Sc₆C₃N₂ (No. 166)
functional: PBEsol
E_form: -0.85 eV/atom

KCu2PSe4 (I222)
functional: HSE06
calculated lowest direct band-gap energy E_dir: 1.695 eV
directionally averaged hole effective mass (harmonic mean): 0.589 m_e

MnAu₂Ag₆ (No. 2), +2% uniaxial strain along [100], other dimensions held
functional: r2SCAN
density of states within about 0.2 eV of the Fermi energy: 0.302 states/eV per atom
spin polarization around the Fermi energy: -12.92 %
highest spin moment of any atom: 4.158 Bohr magnetons

SrCaHf₂O₆ (No. 123)
functional: r2SCAN
remark: doubtful
directionally averaged hole effective mass (harmonic mean): 1.257 m_e

AgBr3 (R-3m)
functional: PBEsol0
calculated band gap: 1.98 eV

orthorhombic SiSe₂, +3% biaxial strain in the (001) plane, other dimensions held
functional: LDA
remark: doubtful: it relaxed to a cell whose proportions differ from the given one's by over 8%
strain energy per atom: 2.457 meV/atom
average in-plane stress (tensile positive): 0.693 GPa

LiLaPt2Al2 (P-3m1)
functional: r2SCAN
E_form: -1.05 eV/atom

Ta₂W₃Ti₂ (No. 166), on the lattice of Ta2W3Mo2
functional: PET-OMat-S (machine-learned potential)
bulk modulus B: 201 GPa

HfPd₂Cu (No. 123)
functional: HSE06
density of states within about 0.2 eV of the Fermi energy: 0.213 states/eV per atom
Fermi-surface average of vF: 9.283 10⁵ m/s

CrZnO₂ (No. 166)
functional: r2SCAN
atomic volume: 11.4 Å³ per atom

TiAlO₃ (No. 148), +1.5% biaxial strain in the (0001) plane
functional: PBEsol+DMFT
maximum long-time d-shell magnetic moment in the paramagnetic phase: 0.684 Bohr magnetons
highest instantaneous on-site magnetic moment of the d electrons: 1.356 Bohr magnetons
quasiparticle mass enhancement factor m*/mb: 2.380

Li₅MnPt₆ (No. 71), spins ferromagnetic
functional: HSE06
net magnetic moment μ: 0.38 μB/atom

ZrTi₂S (No. 63)
functional: vdW-DF-cx
atomic volume: 16.1 Å³ per atom

W2MoCo (R-3m)
functional: EAM (force field)
atomic volume: 15.9 Å³ per atom

MgZnSe₂ (No. 156), +1.5% uniaxial strain along [0001]
functional: vdW-DF-C09
calculated band gap: 1.73 eV

NaCrO₂ (No. 12), on the lattice of InCrO2
functional: HSE06
net magnetic moment μ: 0.00 μB/atom

C₃₀H₁₂O₄ (No. 2), at 6 GPa
functional: optB86b-vdW
calculated band gap: 1.16 eV
experiment: C30H12O4 (P-1): optical gap = 2.2 eV (film, UV-vis absorption onset)

VCo₃ (No. 139)
functional: PBEsol
mass density: 8.944 g/cm^3
average nearest-neighbor distance: 2.456 Å
a: 3.473 Å
c-axis length: 7.010 Å
average distance from the V site to its 12 nearest neighbors: 2.463 Å

Cu₃VSe₂Te₂ (No. 119)
functional: LDA
remark: doubtful: it includes the strain energy of another functional's geometry
relative energy E_rel (reference: Cmm2 ordering): 4.473 meV/atom

C30H15IN9 (P1), at 1 GPa
functional: rVV10
net magnetic moment μ: 0.00 μB/atom

MgHfNi₄ (No. 216), -2.4% biaxial strain in the (001) plane
functional: optB86b-vdW
density of states within about 0.2 eV of the Fermi energy: 0.672 states/eV per atom
strain energy per atom: 11.69 meV/atom
average in-plane stress (tensile positive): -6.167 GPa

Ni₈Zn (No. 139)
functional: SOGGA
net magnetic moment μ: 0.40 μB/atom

GaAl3P3Bi (R3m)
functional: MACE-MPA-0 (machine-learned potential)
E_form: -0.30 eV/atom

orthorhombic PdGe, -1.2% biaxial strain in the (001) plane
functional: WC
density of states within about 0.2 eV of the Fermi energy: 0.266 states/eV per atom

ScAs (Pm-3m), on the lattice of ScSb
functional: rSCAN
density of states within about 0.2 eV of the Fermi energy: 0.654 states/eV per atom

YbPt₅ (No. 8)
functional: PBEsol+SOC
density of states within about 0.4 eV of the Fermi energy: 0.923 states/eV per atom

IrPt8 (I4/mmm)
functional: SevenNet-0 (machine-learned potential)
remark: without LO-TO splitting
highest phonon wavenumber at q = 0 (without LO–TO splitting): 146 cm^-1

Ti₅Te₄ (No. 87), -0.8% biaxial strain in the (100) plane
functional: PBEsol
atomic volume: 20.5 Å³ per atom
experiment: unstrained Ti5Te4 (I4/m): volume = 21.65 Å³/atom (diffraction)

LiYO₂ (No. 129)
functional: rev-vdW-DF2
remark: doubtful
directionally averaged hole effective mass (harmonic mean): 1.865 m_e

Pd₅Bi (No. 67)
functional: optB86b-vdW
density of states within about 0.4 eV of the Fermi energy: 0.819 states/eV per atom

Au5Co (Cmmm), no spin
functional: N12
density of states within about 0.4 eV of the Fermi energy: 1.310 states/eV per atom

CO2-III (Cmce), +0.75% biaxial strain in the (010) plane
functional: rVV10
remark: without LO-TO splitting
highest phonon wavenumber at q = 0 (without LO–TO splitting): 2294 cm^-1
experiment: CO2 (alpha-CO2 (cubic), Pa-3): highest zone-centre phonon = 2344 cm⁻¹ (film, 65 K, infrared transmission spectroscopy)